First-principles data

tetragonal Na2InGaTe4 (sodium indium gallium telluride) [I-42m, No. 121] by SCAN+rVV10 => harmonic average of the effective mass of holes over crystal directions 0.943 m_e
rhombohedral ordered Sn0.8Ge0.2Te [R-3m, No. 166] by PET-OMat-S (machine-learned potential) => bulk modulus B 40 GPa [experiment: Sn0.8Ge0.2Te (alloy, Fm-3m): bulk modulus = 36.89 GPa (diamond-anvil synchrotron X-ray diffraction at room temperature)]